Computed values

[MACE-MPA-0 (machine-learned potential)] NpH3 [P-3m1, trigonal], biaxial ε_∥ = +3.6%, (0001) plane (remark: doubtful): average volume per atom = 10.6 Å^3/atom
[PET-MAD-S 1.6 (machine-learned potential)] Y6Bi5S [C2/m, monoclinic]: average volume per atom = 29.8 Å^3/atom
[PBEsol] Sc2O3 [Pbcn, orthorhombic]: average volume per atom = 11.1 Å^3/atom [observed: Sc2O3 (Ia-3): volume = 11.80 Å³/atom (diffraction)]
[PBEsol] Mn13Fe3 [Amm2, orthorhombic], biaxial ε_∥ = -2.4%, (100) plane (remark: doubtful): average volume per atom = 10.3 Å^3/atom
[r²SCAN] BaAl2ZrO6 [P21/c]: average volume per atom = 13.7 Å^3/atom
[HISS] ZrTiSi [P4/nmm, tetragonal]: average volume per atom = 17.7 Å^3/atom
[GFN1-xTB (tight binding)] InGa4AlP6 [Pmm2], +1% uniaxial strain along [001]: average volume per atom = 22.8 Å^3/atom
[r²SCAN] HfPd6Ag [Cmmm, orthorhombic], Cmmm-ordered: average volume per atom = 15.7 Å^3/atom
[SevenNet-0 (machine-learned potential)] FeB-type MnB [Pnma]: average volume per atom = 8.3 Å^3/atom [observed: volume = 8.58 Å³/atom (diffraction)]
[rVV10] Zr2I5Cl [Amm2]: average volume per atom = 36.8 Å^3/atom
[r²SCAN] TaCo2 [Fd-3m, cubic] (remark: doubtful): average volume per atom = 12.8 Å^3/atom [observed: volume = 12.59 Å³/atom (diffraction)]
[r²SCAN] Ga2Al2B3As7 [R3m, rhombohedral], at a pressure of 15 GPa: average volume per atom = 16.6 Å^3/atom